ScN (space group Fm3̄m), +2% [111] uniaxial strain by LDA => cell volume per atom 11.0 Å3/atom; vs experimental value: unstrained ScN (Fm-3m): volume 11.39 Å³/atom (diffraction)
Al₂PAs (space group R3m), +3% [0001] uniaxial strain by PBEsol => cell volume per atom 22.0 Å3/atom
cassiterite (SnO₂), biaxially strained by +1.5% in the (001) plane by PW91 => strain energy Es 4.257 meV atom⁻¹, ⟨σ∥⟩ (tension positive) 3.396 GPa
SiC (space group P6̄m2), biaxially strained by +3.6% in the (0001) plane by GFN1-xTB (tight binding) => electron band mass 0.36 m₀; vs experimental value: unstrained SiC (6H, P63mc): electron mass 0.69 m_e
BP (space group R3̄m) by PBE => cell volume per atom 11.8 Å3/atom; vs experimental value: BP (F-43m): volume 11.77 Å³/atom (diffraction)
TiWVC2 (space group R3m), +2.4% biaxial strain in the (0001) plane by r2SCAN => (0001) out-of-plane strain -1.516 %
Sn2SSe (space group R-3m), R-3m order with 25% unlike pairs by LDA (remark: doubtful: it includes the strain energy of another functional's geometry) => E_rel (reference: R3̄m ordering, 12% unlike pairs) -0.021 meV atom⁻¹
SnSi5C6 (space group P3m1), at 10 GPa by GFN1-xTB (tight binding) => cell volume per atom 11.1 Å3/atom
CsRbCl2 (space group P4/mmm), -1% biaxial strain in the (001) plane by PBE => lattice constant a 4.062 Å, c lattice constant 8.248 Å, mass per unit volume 3.530 g/cm3, average nearest-neighbour interatomic distance 3.511 Å, shortest center-to-vertex distance in the Cl coordination polyhedron 3.486 Å, maximum first-shell bond length around chlorine 4.296 Å
Cu₁₅Al₄ (space group P4/mmm), biaxially strained by +4.5% in the (001) plane by r2SCAN (remark: doubtful) => strain energy Es 12.71 meV atom⁻¹
SbBN₂ (space group Pmmn) by PBE => cell volume per atom 12.1 Å3/atom
cubic perovskite BaTiO₃, biaxially strained by +2.4% in the (111) plane by PBE => calculated E_gap 1.54 eV; vs experimental value: unstrained BaTiO3 (Pm-3m): band gap 3.41 eV (thermal gap from high-temperature equilibrium conductivity (above 600 C), conductivity minimum vs PO2)
Y₂ScIn₃N₆ (space group C2) by r2SCAN => lattice constant a 5.822 Å, lattice constant b 9.923 Å, c lattice constant 5.822 Å, mass per unit volume 6.846 g/cm3, average nearest-neighbour interatomic distance 2.316 Å, lattice parameter β (conventional cell) 110.1 deg
C15 ZrV₂ by r2SCAN => cell volume per atom 16.4 Å3/atom; vs experimental value: volume 17.09 Å³/atom (diffraction)
TaWAl₁₀ (space group P312), +2.4% axial strain along [112̄0] at fixed cross-section by r2SCAN => strain energy Es 6.583 meV atom⁻¹, uniaxial stress (tension positive) 5.445 GPa
AlBN₂ (space group P6̄m2) by HSE06 => calculated E_gap 3.66 eV
Pd₃Nb₂Se₈ (space group Pbam), biaxially strained by +1% in the (001) plane by PBEsol => electron band mass 0.45 m₀
Pb₅STe₄ (space group I4/mmm) by PBE => electron band mass 0.19 m₀
YScAl₂N₄ (space group R3̄m) by PET-MAD-S 1.6 (machine-learned potential) => formation enthalpy -1.61 eV atom⁻¹
BSbO₄ (space group P3₁21) by revTPSS => formation enthalpy -1.59 eV atom⁻¹
V₂FeO₃F₃ (space group P2₁) by r2SCAN => net spin moment 0.82 Bohr magnetons per atom
LiMnO₂ (space group P2/c) by PBE0 => highest spin magnetic moment among all atomic sites 3.702 μB; vs experimental value: LiMnO2 (Pmmn): ordered moment 3.69 μB (for Mn, 11 K, neutron powder diffraction)
Pb₄S₃Se (space group Cmmm), biaxially strained by +1.5% in the (001) plane by HSE06 (remark: doubtful: it includes the strain energy of another functional's geometry) => strain energy Es 8.033 meV atom⁻¹
WMo₃N₄ (space group P6̄m2), biaxially strained by -1.5% in the (0001) plane by MACE-MPA-0 (machine-learned potential) => strain energy Es 12.93 meV atom⁻¹, ⟨σ∥⟩ (tension positive) -14.48 GPa
Li₂Fe₂PAs (space group P4mm), without spin polarization by PBEsol (remark: doubtful: it includes the strain energy of another functional's geometry) => relative energy vs. the run started from ferromagnetic order -0.46 meV per Fe atom
BaPbSn₂O₆ (space group P4/mmm), P = 10 GPa by TPSS (remark: doubtful) => reciprocal of the direction-averaged inverse hole effective mass 1.341 m₀
SnSiO₄ (space group Cmmm), biaxially strained by +1.5% in the (001) plane by GW (G0W0@PBE) => calculated smallest valence-to-conduction band gap at the same k-point 3.847 eV
BaSrIrO4 (space group I4mm), +4.5% shear strain between [110] and [001] by MACE-MPA-0 (machine-learned potential) => strain energy Es 3.987 meV atom⁻¹, shearing stress 1.885 GPa
WMoS₂Se₂ (space group Pm), biaxially strained by +2% in the (001) plane by rev-vdW-DF2 => cell volume per atom 19.9 Å3/atom
BaSrTi₂O₆ (space group Pm), +2.25% axial strain along [010] at fixed cross-section by rigid-ion Morse (force field) (remark: doubtful) => strain energy Es 4.314 meV atom⁻¹, uniaxial stress (tension positive) 4.754 GPa
Ru₆Ge₂Si (space group P6̄), (0001) plane strained biaxially by +1%, remaining dimensions unchanged by PET-OMAD-S (machine-learned potential) => strain energy Es 4.772 meV atom⁻¹, ⟨σ∥⟩ (tension positive) 5.415 GPa
SnSi₄C₅ (space group P3m1), +3.38% shear, axes [11̄00] and [112̄0] by PBE => calculated smallest valence-to-conduction band gap at the same k-point 2.251 eV